CaHf2N3 (Fddd), (102) surface
functional: r2SCAN meta-GGA
E_surf: 1.6 J/m^2

tetragonal Cs6W2O9 (I4/m, No. 87)
functional: r2SCAN meta-GGA
G: 9 GPa
E-modulus: 23 GPa

Bi2Te2S (R-3m)
functional: HSE06+D3
theoretical minimum direct energy gap: 0.44 eV
mass density: 7.94 g/cc
experiment: band gap = 0.22 eV (polycrystal, from the Seebeck coefficient against temperature), density = 7.5 g/cm³ (tetradymite, natural mineral)

hexagonal RbLaO2 (P63/mmc, No. 194)
functional: HSE06 hybrid DFT
theoretical minimum direct energy gap: 5.03 eV

cubic PbTiO3 (Fd-3m, No. 227)
functional: r2SCAN+U
net magnetic moment μ: 0.0 μB/atom

MgAl4As4Te (Cmc21), Si on As's site
functional: the study of a defect (r2SCAN+rVV10, against HSE06's band edges)
defect formation enthalpy at mid-gap EF under the growth conditions most favourable to the defect: 0.80 eV

tetragonal Ti4NiAg5 (P4/mmm, No. 123)
functional: r2SCAN meta-GGA
remark: the magnetic order is undecided
net magnetic moment μ: 0.0 μB/atom

Pb3Ru3O10 (P23)
functional: r2SCAN meta-GGA
mass density: 8.54 g/cc
energy relative to the most stable decomposition products: 54 meV atom⁻¹
E_coh: 4.68 eV per atom
density of states at the Fermi level: 0.10 per eV per atom

CuInPb2 (I4/mcm), (001) surface
functional: r2SCAN meta-GGA
vacuum work function: 3.8 eV

orthorhombic CsNi20N4 (Cmmm, No. 65)
functional: r2SCAN meta-GGA
remark: the magnetic order is undecided
net magnetic moment μ: 0.3 μB/atom

triclinic In8CAs7HS31 (P1, No. 1)
functional: r2SCAN+rVV10
G: 10 GPa
E-modulus: 27 GPa

monoclinic In2Te5 (C2/m, No. 12)
functional: r2SCAN+rVV10
formation energy: -0.3 eV per atom
experiment: In2Te5 (phase not stated): formation enthalpy = -175.3 kJ/mol, or -0.2596 eV/atom (298.15 K)